DFT results

Sr$_6$Sb$_3$O$_2$ [I4/mmm, #139] was studied in r²SCAN+rVV10, where its ρ equals 4.68 g/cm3, its formation energy with respect to competing phases equals 72 meV/atom, its cohesive energy per atom equals 4.21 eV atom⁻¹ and its electronic DOS g(E$_F$) equals 0.50 per eV per atom.
In$_2$Y$_6$N [Fm$\bar{3}$m, #225] was studied in r2SCAN, where its G equals 42 GPa.
Within r²SCAN+rVV10, CdPb$_2$O$_2$Br$_2$ [C2/m, #12] is found to have a G of 16 GPa and a Young's modulus E of 41 GPa.
inverse perovskite InLa$_3$O was studied in r2SCAN, where its G equals 40 GPa and its Young's modulus E equals 100 GPa.
Within r2SCAN, the (122) Co$_6$FeMn surface [Amm2, #38] is found to have a ΔE_COOH* (r2SCAN) of -1.46 eV.
In experiments on FeBaF4 (Cmc21), the volume is 15.33 Å³/atom (diffraction). FeBaF$_4$ [Cmc2$_1$, #36] was studied in r²SCAN+U, where its V/N equals 15.2 Å³ per atom.
Within r²SCAN+rVV10, Sn$_4$RhLi [I4/mcm, #140] is found to have a theoretical electronic band gap of 0.00 eV.
Within RPBE, the (001) AlFe$_2$Sm surface [Pmma, #51] is found to have a ΔE_N (RPBE) of -1.13 eV.
Within r²SCAN+DMFT at 600 K, paramagnetic, IrNiO$_4$ [Cmmm, #65] (double counting: following, kelvin: 600) is found to have a band gap of the paramagnetic state from DMFT of 0.0 eV.
Within r2SCAN, the (112) surface of MnCoAs [Pnma] is found to have a specific surface energy of 1.19 J/m^2.
Within a fit to the RPA's screening (on r²SCAN's bands), La$_3$SbS$_6$ [Cmc2$_1$, #36] is found to have a screening wave vector of 1.24 Å⁻¹.
Within the study of adsorption in HSE06+D4 (starting from r²SCAN's structures), the (010) surface of BeSiAsP [Cc] is found to have a ΔE$_{ads}$ of O (HSE06-D4) of 0.08 eV, a ΔE$_{ads}$ of S (HSE06-D4) of -0.40 eV and an E$_{ads}$(O) − E$_{ads}$(S) (HSE06+D4) of 0.481 eV.
the (21$\bar{3}$0) BeNi$_3$Ti$_2$ surface [P6$_3$/mmc, #194] was studied in r2SCAN, where its specific surface energy equals 2.52 J/m^2.
Within r2SCAN, GaRh$_3$ [I4/mmm, #139] is found to have a bulk modulus B$_0$ of 241 GPa.
Within LDA, the (22-43) surface of C40 NbSi2 [P6222] is found to have a specific surface energy of 2.40 J/m^2.
Within r²SCAN+rVV10, the (11$\bar{2}$2) ZrMnI$_6$ surface [P$\bar{3}$1c, #163] is found to have a specific surface energy of 0.22 J/m^2.
An interstitial H atom (H$_{i}$) in Pd$_6$Sr$_2$Ge [C2/m, #12] was studied in r2SCAN, where its H binding energy (one added atom) equals 0.45 eV, its ΔV on adding one H atom equals 4.4 Å³ and its ΔM$_{tot}$ of the cell on adding one H atom equals 0.00 Bohr magnetons.
SrMnP2O7 [P21/c] was studied in r²SCAN+U, where its bulk modulus B$_0$ equals 68 GPa.
Within r2SCAN, the (21$\bar{3}$0) Ni$_7$B$_3$ surface [P6$_3$mc, #186] (nonmagnetic calculation) is found to have a specific surface energy of 2.56 J/m^2.
Within G0W0@r²SCAN (with r²SCAN's spin-orbit coupling added), Rb2InGe4As7 [Cm] is found to have a theoretical minimum direct band gap (G0W0+SOC) of 1.15 eV and a theoretical energy of the minimum direct gap above E$_g$ in G₀W₀ with SO coupling of 0.05 eV.
the (111) CuTi$_3$ surface [P4/mmm, #123] was studied in r2SCAN, where its specific surface energy equals 2.09 J/m^2.
Cu4Te5Se [Pmmn] was studied in r2SCAN, where its magnetic moment per atom equals 0.00 μ_B/atom.
the (103) AlMgCa surface [Imma, #74] was studied in r2SCAN, where its work function equals 3.32 eV.
Within HSE06, CuCdGaS3 [Cm] is found to have a V/N of 21.0 Å³ per atom.
Within r2SCAN, interstitial Be in HfZr4O [C2/c] is found to have a Be binding energy (one added atom) of -1.23 eV, a ΔV on adding one Be atom of 10.6 Å³ and a ΔM$_{tot}$ of the cell on adding one Be atom of 0.00 Bohr magnetons.
Within r²SCAN+U+rVV10, vanadium monoxide [Pmmn, #59] is found to have a magnetic moment per atom of 0.00 μ_B/atom.
In experiments on TiSi2 (Cmcm), the density is 3.9 g/cm³ (C49). Within r²SCAN-L, C49-titanium disilicide is found to have a ρ of 4.04 g/cm3 and an electronic DOS g(E$_F$) of 0.24 per eV per atom.
Within r2SCAN, the (112) D023 zirconium trialuminide surface [I4/mmm, #139] is found to have a specific surface energy of 1.67 J/m^2.
SnNiSe [P2$_1$3, #198] was studied in r2SCAN, where its magnetic moment per atom equals 0.00 μ_B/atom.
Within r2SCAN, Ga$_2$GeTe [I$\bar{4}$2d, #122] is found to have a V/N of 26.5 Å³ per atom.
Within the study of doping limits (r²SCAN, against HSE06's band edges), Sn$_2$ZnBeAs$_4$ [I$\bar{4}$2m, #121] is found to have an n-type pinning energy below the CBM of -0.39 eV and a p-type doping limit above the VBM of -0.18 eV.
Within r2SCAN, AgMg$_2$Sc [Fm$\bar{3}$m, #225] is found to have a ρ of 4.25 g/cm3, a formation energy with respect to competing phases of 79 meV/atom, a cohesive energy per atom of 2.65 eV atom⁻¹ and an electronic DOS g(E$_F$) of 0.40 per eV per atom.